DFT results

When TiNbO4 (I-4m2) is calculated with HSE03, the theoretical bandgap energy is 0.0 eV.
We ran BLYP on Pb$_3$HfTi$_2$O$_9$ (Cmmm) (under 4 GPa pressure) and found that its theoretical bandgap energy is 2.2 eV.
We ran PBEsol on ScGa$_2$AlN$_4$ (Pm) (+2% strain applied along the [010] axis) (remark: doubtful) and found that its hole effective mass (harmonic mean over directions) is 4.625 m_e.
When 4H-ZnS (P63mc) is calculated with Stillinger-Weber (force field) (remark: without LO-TO splitting), the top zone-centre optical mode is 473 cm⁻¹. Measurements on ZnS (F-43m) find a highest zone-centre phonon of 278 cm⁻¹ (at 16 K, by Raman scattering).
When a free-standing 2D crystal of HfPtS$_2$Se$_2$ (both in-plane lattice constants changed by +3.2%) is calculated with SCAN, the electron band mass is 0.38 m_e.
We ran GFN1-xTB (tight binding) on Ga$_3$P$_2$As (P3m1) and found that its mean atomic volume is 23 Å3/atom.
When TiNi2In (Fm-3m) (+0.75% biaxial strain in the (001) plane) is calculated with MACE-MPA-0 (machine-learned potential), the elastic strain energy is 0.452 meV/atom and the mean in-plane stress (negative in compression) is 0.690 GPa.
When HgMgSe$_2$ (P3m1) (under 1 GPa pressure) is calculated with LAK, the mean atomic volume is 28 Å3/atom.
We ran WC on MgSiO3 (R3c) (-2.4% biaxial strain in the (0001) plane) and found that its electron band mass is 0.45 m_e.
We ran PET-OMat-S (machine-learned potential) on Cd$_2$SSe (P3m1) (+1.6% (10-10) biaxial strain) and found that its mean atomic volume is 28 Å3/atom.
When B2 RuAl (Pm-3m) (+2.4% biaxial strain in the (001) plane, other dimensions held) is calculated with LDA, the D(E) averaged from about 0.2 eV below to about 0.2 eV above E$_F$ is 0.834 states/eV per atom and the average Fermi velocity is 5.334 10⁵ m/s.
When zinc-blende NbN is calculated with PBEsol, the D(E) averaged from about 0.2 eV below to about 0.2 eV above E$_F$ is 0.642 states/eV per atom and the average Fermi velocity is 3.934 10⁵ m/s.